Calculated properties

Crystal  Space group  System  observed  Functional  Average volume per atom [Å³/atom]
zinc-blende CdTe  F-43m  -2% biaxial strain in the (001) plane  unstrained CdTe (F-43m): volume 34.01 Å³/atom (diffraction)  LAK  37
Li3Sb  Fm-3m  +0.8% uniaxial strain along [110]  unstrained Li3Sb (Fm-3m): volume 17.75 Å³/atom (diffraction)  PBEsol+D3  17
ordered AlP0.75As0.25  P-4m2  -  -  GFN1-xTB (tight binding)  21
Al2CaGe2  P-3m1  -  volume 21.68 Å³/atom (293 K, diffraction)  DFT-r2SCAN  22
B2 InY  -  -  volume 27.65 Å³/atom (diffraction)  r2SCAN+rVV10  26
C2Ta2VW  P3m1  -  -  MACE-MPA-0 (machine-learned potential)  13
hcp lutetium  -  P = 1 GPa  Lu (P63/mmc) at ambient pressure: volume 29.69 Å³/atom (diffraction)  PET-OMAD-S (machine-learned potential)  26
Al2B6Ti  R-3m  -  -  DFT-PBEsol  8
L10 PdPt  P4/mmm  -  -  SevenNet-l3i5 (machine-learned potential)  16
α-tin  Fd-3m  -  volume 34.19 Å³/atom (diffraction)  GFN1-xTB (tight binding)  34
cubic scandium nitride  -  P = 2 GPa  ScN (Fm-3m) at ambient pressure: volume 10.94 Å³/atom (diffraction)  DFT (LDA)  11
ordered AlP0.5Sb0.5  P-4m2  -  -  PBE+D3(BJ)  24
B3 beryllium selenide  -  -  -  AM05+U  17
ordered Hf0.25Ti0.75N  Pm-3m  -  -  PET-OMAD-S (machine-learned potential)  10
Cl3Cs4F  Pm-3m  -  -  PET-OMAD-S (machine-learned potential)  38
Ga2InP3  I-4m2  -  -  PET-OMAD-S (machine-learned potential)  22
A15 SnZr3  Pm-3n  -  volume 22.31 Å³/atom (diffraction)  MACE-MPA-0 (machine-learned potential)  22
B1 lithium fluoride  -  P = 20 GPa  LiF (Fm-3m) at ambient pressure: volume 8.17 Å³/atom (diffraction)  DFT-PBEsol  7
AgAl2Cu  P2/m  -  -  PET-OMAD-S (machine-learned potential)  15
antiperovskite CInTi3  -  -  -  PET-OMat-S (machine-learned potential)  15
ordered In0.5Ga0.5N  P-4m2  -  -  PW91  14
fcc iridium  Fm-3m  P = 2.5 GPa  Ir (Fm-3m) at ambient pressure: volume 14.15 Å³/atom (diffraction)  DFT-r2SCAN  14
Ga4PAs3  P-43m  -  -  GFN1-xTB (tight binding)  24
purple plague (AuAl2)  Fm-3m  P = 5 GPa  AuAl2 (Fm-3m) at ambient pressure: volume 18.00 Å³/atom (diffraction)  MACE-MPA-0 (machine-learned potential)  18